Calculated properties

ZnTaN2 (space group P4/mmm) (on the lattice of MgTaN2) was studied in r2SCAN, where its ρλ perpendicular to the c-axis equals 10.70 10⁻¹⁶ Ω m² and its (ρλ)_c equals 12.76 10⁻¹⁶ Ω m².
I8BrCl3 (space group #1) (under biaxial strain of -0.75% in the (100) plane) was studied in r2SCAN+D3(BJ), where its wavenumber of the lowest-lying optical phonon at the Brillouin zone centre (negative if imaginary) equals 13.75 1/cm.
Within HSE06, CuAl2-type In2Cu (space group I4/mcm) is found to have a volume of 19.9 Å³ per atom.
Within HSE06, Mo3S5Se (space group #8) is found to have a computed E_gap of 0.00 eV.
Within r2SCAN, ordered Zr0.5Ti0.5C (space group #164) is found to have a volume of 11.5 Å³ per atom.
10H-ZnS (space group P63mc) was studied in r2SCAN (remark: without LO-TO splitting), where its ω_max(Γ) equals 342 1/cm. In experiments on ZnS (F-43m), the highest zone-centre phonon is 277 cm⁻¹ (Raman scattering at room temperature).
Within PBEsol, Ta4GaC2P (space group P-6m2) is found to have a c33 of 337.0 GPa, a c44 of 187.2 GPa, a ν (Hill average) of 0.255, a longitudinal sound velocity v_l (polycrystalline) of 5.584 km s⁻¹, an isotropic aggregate V_S of 3.205 km s⁻¹ and a Debye temperature derived from elastic moduli of 443.5 K.
Within r2SCAN, YAlCO (space group #166) is found to have a computed direct gap E_g,dir of 1.423 eV.